Calculated properties

Q: What does LAK give for tetragonal SrTiO3 (space group P4mm) (pressure: 5 GPa)?
A: The computed smallest direct gap is 2.842 eV.
Experimentally, SrTiO3 (cubic perovskite, Pm-3m) at ambient pressure has a smallest direct gap of 3.75 eV.

Task: estimate the HSEsol result for hexagonal Sc2ZrN2S2 (space group P-6m2) (cell parameters taken from In2ZrN2S2).
Answer: computed smallest direct gap 1.791 eV

Task: estimate the HSE06@PBE result for tetragonal NaC (space group I4_1/acd) (biaxial ε∥ = +2.25%, (001) plane).
Answer: computed smallest direct gap 4.810 eV

Q: What does DFT-LDA give for wurtzite ZnTe (space group P6_3mc)?
A: The computed smallest direct gap is 1.131 eV.
Experimentally, ZnTe (P63mc) has a band gap of 2.3 eV (nanostructure, micro-photoluminescence of single nanowires at room temperature).